Calculations on the (001) surface plane of scheelite-type AgO₄I (5.8-Å-thick slab) with SevenNet-0 (machine-learned potential) yield an E_surf of 0.10 J/m^2.
Calculations on the (100) surface plane of Pt₃Ni₄ [C2/m, monoclinic] (16.0-Å-thick slab) with DFT (r2SCAN) yield a density of electronic states g(E) within roughly 0.2 eV on either side of the Fermi level of 0.798 states/eV per atom, a spin polarization P close to the Fermi level of -52.86 % and a maximum atom-resolved spin moment of 1.012 μB.
As measured, bulk GeO2 (rutile, P42/mnm) has a band gap of 4.6 eV (single crystal, spectroscopic ellipsometry). With PBE+D3, we obtain for the (100) surface plane of rutile germanium oxide [P4₂/mnm, tetragonal] (13.3-Å-thick slab) a calculated min. direct gap of 1.894 eV.
Calculations on the (11-20) surface of Cd2AsBr [P3m1] (4.2 Å film) with DFT (PBEsol) yield an average nearest-neighbor distance ⟨dNN⟩ of 2.644 angstrom, a film thickness t from the outermost nuclear positions of 2.702 angstrom and a shortest nearest-neighbor distance of 2.624 angstrom.
Calculations on the (100) surface plane of Sc₅InN₆ [C2/m, monoclinic] (6.8-Å-thick slab) with DFT (PBE) yield an E_surf of 1.18 J/m^2.
Calculations on Ba₂Sr₂Zr₂SnPbO₁₂ [P4̄m2, tetragonal] with MACE-MPA-0 (machine-learned potential) (remark: doubtful: the cell and its end members may not have kept one structure) yield a ΔE_mix vs. P42/mmc BaSrZrSnO₆ and P42/mmc BaSrZrPbO₆ of 2.496 meV/atom.
With DFT (r2SCAN), we obtain for ordered Si₀.₅Sn₀.₁₂₅Ge₀.₃₇₅ [P4̄3m, cubic] a calculated bandgap of 0.42 eV.
Calculations on zinc metastannate [C2/m, monoclinic] with DFT (PBE) yield a CBM effective mass of 0.16 mₑ.
With HSE06@PBE, we obtain for the (10-10) surface of In5AlN6 [P31m] (15.6 Å film) a conduction band minimum below the vacuum level of 4.69 eV.
Calculations on a neutral vacant Sb site in a sheet of GeBiSbTe₄ (28-atom supercell, referenced to the pure elements) with RPBE (remark: doubtful: it includes the strain energy of another functional's geometry) yield a defect formation energy of 0.81 eV.
Calculations on the neutral In self-interstitial in ordered Al₀.₅In₀.₅GaS₃ [R3, rhombohedral] (30-atom supercell, referenced to the pure elements) with PET-OMAD-S+D3(BJ) (machine-learned potential) yield a defect formation energy of 1.50 eV.
With PET-MAD-S 1.6 (machine-learned potential), we obtain for Ag₃Zn [Pm3̄m, cubic] a volume per atom of 16.5 Å3/atom.
Calculations on the (010) surface of W2MoSi6 [Immm] (7.9 Å film) with DFT (PBE) yield a WF of 4.49 eV.
With DFT (PBE), we obtain for a sheet of SbRhS₄ an ionisation energy of 5.70 eV.
Calculations on Na₃Y₃Se₂S₄ [P1̄, triclinic] with SevenNet-0 (machine-learned potential) yield a bulk modulus K of 42 GPa.
In experiments on RbF (Fm-3m), a = 5.63 Å (NaCl structure, x-ray diffraction) and the density is 3.843 g/cm³ (rock salt, 300 K, X-ray density). Calculations on rock-salt rubidium fluoride [Fm3̄m, cubic] with DFT (PBEsol) yield a lattice constant a of 5.610 angstrom, a volumetric mass density of 3.930 g/cc, an average nearest-neighbor distance ⟨dNN⟩ of 2.805 angstrom and a shortest nearest-neighbor distance of 2.805 angstrom.
Calculations on a neutral vacant Hf site (site 1 of 2) in ordered Hf₀.₇₅Zr₀.₂₅O₂ [Pmm2, orthorhombic] (24-atom simulation cell) with hybrid DFT (HSE06) yield a calculated largest energy gap near the Fermi level of 3.737 eV, a calculated E_gap (HOMO-LUMO) of 0.894 eV, a total spin magnetic moment of the cell of 4 μB and a maximum atom-resolved spin moment of 0.744 μB.
As measured, BN (cubic, F-43m) has an electron affinity of -0.3 eV. Calculations on a sheet of r-boron nitride (2-layer stack) with PBE0@PBE (remark: doubtful) yield a conduction band minimum below the vacuum level of 0.52 eV.
Calculations on the (11-20) surface of Li2Zn2PAs [R3m] (8.3 Å film) with DFT (PBE) yield a conduction band minimum below the vacuum level of 2.92 eV.
With DFT (r2SCAN), we obtain for a sheet of ordered Sb₂Se₁.₅Te₁.₅ [P2/m, monoclinic] (2-layer stack) a conduction band minimum below the vacuum level of 4.69 eV.
Calculations on a sheet of Ge₁₀SiCP₁₂ with DFT (PBE) yield a conduction band minimum below the vacuum level of 4.20 eV.
Calculations on Ga substituting for Cd (site 3 of 3) in Cd3ZnSeTe3 [R3m] (1 in 12) with DFT (PBE) yield a calculated largest energy gap near the Fermi level of 0.273 eV and a calculated E_gap (HOMO-LUMO) of 0.000 eV.
With vdW-DF-C09, we obtain for Sb3GaS4Te2 [Cm] a volume per atom of 25.1 Å3/atom.
With DFT (PBEsol), we obtain for the (100) surface plane of scandium tantalate [I4̄m2, tetragonal] (5.9-Å-thick slab) a conduction band minimum below the vacuum level of 4.12 eV.
With RPBE, we obtain for NaMoO₂ [R3̄m, rhombohedral] (remark: doubtful: it includes the strain energy of another functional's geometry) an E_f of -1.51 eV/atom.
Calculations on a sheet of bismuth tribromide [C2/m, monoclinic] (layer count 1) with PBE+D4 yield an ionisation energy of 7.16 eV.
With WC, we obtain for VMoO₂ [P3̄m1, trigonal] (remark: doubtful) a density of electronic states g(E) within roughly 0.4 eV on either side of the Fermi level of 0.588 states/eV per atom.
Calculations on the (0001) surface plane of yttrium(III) oxide [R3̄c, rhombohedral] (5.0-Å-thick slab) with WC yield an ionisation energy of 3.25 eV.
With r2SCAN+D3(BJ), we obtain for BiSbTe3 [P3m1] a calculated largest energy gap near the Fermi level of 0.424 eV and a calculated E_gap (HOMO-LUMO) of 0.424 eV.
Measurements on Cu (Fm-3m) find a mean surface energy of 1.67 J/m² (solid-vapour, used for boundary data at 1065 C). Calculations on the (0001) surface plane of dhcp copper (6.3-Å-thick slab) with PBE+D3 (remark: doubtful: it includes the strain energy of another functional's geometry) yield an E_surf of 2.14 J/m^2.
With PET-MAD-S 1.6 (machine-learned potential), we obtain for a sheet of TiSSe [P6₃mc, hexagonal] (layer count 1) (remark: doubtful: it includes the strain energy of another functional's geometry) an E_f of -1.25 eV/atom.
Calculations on the (100) surface of FeNiSi2 [P21] (4.5 Å film) with DFT (PBE) (remark: doubtful) yield an average nearest-neighbor distance ⟨dNN⟩ of 2.291 angstrom, a film thickness t from the outermost nuclear positions of 2.752 angstrom and a shortest nearest-neighbor distance of 2.265 angstrom.